Computed values

## Nb (Im-3m)
PET-OMAD-S (machine-learned potential) results
longitudinal acoustic velocity (polycrystalline average): 4.486 km s⁻¹
speed of sound (shear waves, polycrystal): 1.589 km s⁻¹
elastic Debye temperature θD: 206.8 K
experiment: longitudinal speed of sound = 5100 m/s, or 5.1 km/s (bcc, 293 K), transverse speed of sound = 2092 m/s, or 2.092 km/s (293 K), Debye temperature = 281 K

## MgAgAs-type LuPtSb
PET-OMAD-S (machine-learned potential) results
longitudinal acoustic velocity (polycrystalline average): 3.706 km s⁻¹
speed of sound (shear waves, polycrystal): 2.003 km s⁻¹
elastic Debye temperature θD: 235.9 K

## CsCl-type LiHg (Pm-3m)
PET-OMAD-S (machine-learned potential) results
longitudinal acoustic velocity (polycrystalline average): 2.450 km s⁻¹
speed of sound (shear waves, polycrystal): 1.293 km s⁻¹
elastic Debye temperature θD: 166.7 K

## C15 Laves phase TaV2
PET-MAD-S 1.6 (machine-learned potential) results
longitudinal acoustic velocity (polycrystalline average): 5.127 km s⁻¹
speed of sound (shear waves, polycrystal): 2.736 km s⁻¹
elastic Debye temperature θD: 369.7 K
experiment: Debye temperature = 295 K (polycrystal, from elastic constants, resonant ultrasound spectroscopy)

## rock-salt VC (Fm-3m)
PET-OMAD-S (machine-learned potential) results
longitudinal acoustic velocity (polycrystalline average): 9.316 km s⁻¹
speed of sound (shear waves, polycrystal): 5.441 km s⁻¹
elastic Debye temperature θD: 872.9 K

## B3 BeTe
PET-OMAD-S (machine-learned potential) results
longitudinal acoustic velocity (polycrystalline average): 4.625 km s⁻¹
speed of sound (shear waves, polycrystal): 2.741 km s⁻¹
elastic Debye temperature θD: 322.0 K

## antiperovskite Ti3InC
PET-OMAD-S (machine-learned potential) results
longitudinal acoustic velocity (polycrystalline average): 6.447 km s⁻¹
speed of sound (shear waves, polycrystal): 3.610 km s⁻¹
elastic Debye temperature θD: 487.1 K

## rock-salt NbC (Fm-3m), at 4 GPa
PET-OMAD-S (machine-learned potential) results
longitudinal acoustic velocity (polycrystalline average): 7.675 km s⁻¹
speed of sound (shear waves, polycrystal): 4.194 km s⁻¹
elastic Debye temperature θD: 628.6 K
experiment: NbC (Fm-3m) at ambient pressure: Debye temperature = 790 K (calorimetric, T³ term of the low-temperature heat capacity)

## A15 V3Ir (Pm-3n)
DFT (PBEsol) results
longitudinal acoustic velocity (polycrystalline average): 6.352 km s⁻¹
speed of sound (shear waves, polycrystal): 3.491 km s⁻¹
elastic Debye temperature θD: 489.9 K
experiment: Debye temperature = 445 K (A15)

## rock-salt PbTe (Fm-3m)
PET-OMAD-S (machine-learned potential) results
longitudinal acoustic velocity (polycrystalline average): 2.816 km s⁻¹
speed of sound (shear waves, polycrystal): 1.543 km s⁻¹
elastic Debye temperature θD: 159.0 K
experiment: longitudinal speed of sound = 2900 m/s, or 2.9 km/s (NaCl type), transverse speed of sound = 1.6 km/s (NaCl type), Debye temperature = 125 K (cubic, single crystal)

## c-BN, +1% isotropic strain within the (001) plane
DFT (PBEsol) results
longitudinal acoustic velocity (polycrystalline average): 15.84 km s⁻¹
speed of sound (shear waves, polycrystal): 10.45 km s⁻¹
elastic Debye temperature θD: 1878 K
experiment: unstrained BN (zinc blende, F-43m): transverse speed of sound = 10780 m/s (average calculated from measured elastic moduli); unstrained BN (zincblende, F-43m): longitudinal speed of sound = 16420 m/s (orientational average, from measured elastic moduli), Debye temperature = 1700 K (derived from infrared spectrum, infrared spectroscopy)

## ScP (Fm-3m), at the lattice parameters of ScAs
PET-OMat-S (machine-learned potential) results
longitudinal acoustic velocity (polycrystalline average): 6.542 km s⁻¹
speed of sound (shear waves, polycrystal): 4.034 km s⁻¹
elastic Debye temperature θD: 482.6 K

## half-Heusler LiGaSi
PET-OMAD-S (machine-learned potential) results
longitudinal acoustic velocity (polycrystalline average): 5.793 km s⁻¹
speed of sound (shear waves, polycrystal): 3.458 km s⁻¹
elastic Debye temperature θD: 446.1 K

## Heusler TiCu2In (Fm-3m)
PET-OMAD-S (machine-learned potential) results
longitudinal acoustic velocity (polycrystalline average): 4.720 km s⁻¹
speed of sound (shear waves, polycrystal): 2.305 km s⁻¹
elastic Debye temperature θD: 315.2 K

## Si3NbN4 (Pm-3m)
PET-OMat-S (machine-learned potential) results
longitudinal acoustic velocity (polycrystalline average): 7.276 km s⁻¹
speed of sound (shear waves, polycrystal): 3.559 km s⁻¹
elastic Debye temperature θD: 549.0 K

## Cr3W (Fm-3m)
DFT (PBEsol) results
longitudinal acoustic velocity (polycrystalline average): 6.355 km s⁻¹
speed of sound (shear waves, polycrystal): 3.368 km s⁻¹
elastic Debye temperature θD: 484.7 K

## CaO
DFT-LDA results
longitudinal acoustic velocity (polycrystalline average): 8.294 km s⁻¹
speed of sound (shear waves, polycrystal): 4.941 km s⁻¹
elastic Debye temperature θD: 691.4 K
experiment: longitudinal speed of sound = 8.12 km/s (rock salt, polycrystal), transverse speed of sound = 4.92 km/s (rock salt, 298 K, Hill average of single-crystal constants, ultrasonic pulse), Debye temperature = 671 K (300 K, from elastic constants)

## LaPb3 (Pm-3m), at 8 GPa
PET-OMAD-S (machine-learned potential) results
longitudinal acoustic velocity (polycrystalline average): 2.884 km s⁻¹
speed of sound (shear waves, polycrystal): 1.032 km s⁻¹
elastic Debye temperature θD: 117.9 K

## B1 LaP
r2SCAN meta-GGA results
longitudinal acoustic velocity (polycrystalline average): 5.267 km s⁻¹
speed of sound (shear waves, polycrystal): 3.076 km s⁻¹
elastic Debye temperature θD: 334.6 K

## ordered In0.5Al0.5N (P3m1), -2.4% isotropic strain within the (10-10) plane
DFT (PBEsol) results
longitudinal acoustic velocity (polycrystalline average): 7.056 km s⁻¹
speed of sound (shear waves, polycrystal): 3.600 km s⁻¹
elastic Debye temperature θD: 516.9 K

## CuY (Pm-3m)
PET-OMAD-S (machine-learned potential) results
longitudinal acoustic velocity (polycrystalline average): 4.312 km s⁻¹
speed of sound (shear waves, polycrystal): 2.311 km s⁻¹
elastic Debye temperature θD: 282.7 K
experiment: CuY (Pnma): Debye temperature = 260 K (calorimetric, calorimetry 2-80 K)

## antifluorite Be2C, -0.8% uniaxial strain parallel to [111]
DFT (PBEsol) results
longitudinal acoustic velocity (polycrystalline average): 14.60 km s⁻¹
speed of sound (shear waves, polycrystal): 9.820 km s⁻¹
elastic Debye temperature θD: 1699 K

## ordered Mg0.25Cd0.75Te (P-43m)
DFT (PBEsol) results
longitudinal acoustic velocity (polycrystalline average): 3.288 km s⁻¹
speed of sound (shear waves, polycrystal): 1.573 km s⁻¹
elastic Debye temperature θD: 162.6 K

## chalcopyrite-type LiPN2, -1% uniaxial strain parallel to [100]
DFT (PBEsol) results
longitudinal acoustic velocity (polycrystalline average): 9.627 km s⁻¹
speed of sound (shear waves, polycrystal): 5.807 km s⁻¹
elastic Debye temperature θD: 910.8 K

## cubic CaAuBi
PET-OMAD-S (machine-learned potential) results
longitudinal acoustic velocity (polycrystalline average): 3.156 km s⁻¹
speed of sound (shear waves, polycrystal): 1.749 km s⁻¹
elastic Debye temperature θD: 194.2 K

## TiRu (Pm-3m), at the lattice parameters of HfRu
SevenNet-0 (machine-learned potential) results
longitudinal acoustic velocity (polycrystalline average): 4.224 km s⁻¹
speed of sound (shear waves, polycrystal): 1.508 km s⁻¹
elastic Debye temperature θD: 197.9 K

## InGaN2 (P3m1), +1.2% biaxial strain in the (0001) plane
DFT (PBEsol) results
longitudinal acoustic velocity (polycrystalline average): 6.061 km s⁻¹
speed of sound (shear waves, polycrystal): 3.294 km s⁻¹
elastic Debye temperature θD: 458.6 K

## Mo3Ti (Pm-3n)
EAM (force field) results
longitudinal acoustic velocity (polycrystalline average): 6.625 km s⁻¹
speed of sound (shear waves, polycrystal): 3.597 km s⁻¹
elastic Debye temperature θD: 470.7 K

## YLuP2O8 (I-4m2)
DFT (PBEsol) results
longitudinal acoustic velocity (polycrystalline average): 6.703 km s⁻¹
speed of sound (shear waves, polycrystal): 3.547 km s⁻¹
elastic Debye temperature θD: 520.6 K

## rock-salt AgCl
PET-OMAD-S (machine-learned potential) results
longitudinal acoustic velocity (polycrystalline average): 3.297 km s⁻¹
speed of sound (shear waves, polycrystal): 1.163 km s⁻¹
elastic Debye temperature θD: 144.6 K
experiment: longitudinal speed of sound = 3.132 km/s (rock salt, 293 K, Hill average of single-crystal constants, ultrasonic pulse), transverse speed of sound = 1.194 km/s (rock salt, 295 K, Hill average of single-crystal elastic constants, ultrasonic pulse), Debye temperature = 183 K (298 K, calorimetric, fitted to room-temperature data)

## antifluorite Ir2P
PET-OMAD-S (machine-learned potential) results
longitudinal acoustic velocity (polycrystalline average): 5.027 km s⁻¹
speed of sound (shear waves, polycrystal): 2.361 km s⁻¹
elastic Debye temperature θD: 327.2 K

## CsCl-type IrGa (Pm-3m)
DFT (PBEsol) results
longitudinal acoustic velocity (polycrystalline average): 4.439 km s⁻¹
speed of sound (shear waves, polycrystal): 1.763 km s⁻¹
elastic Debye temperature θD: 248.0 K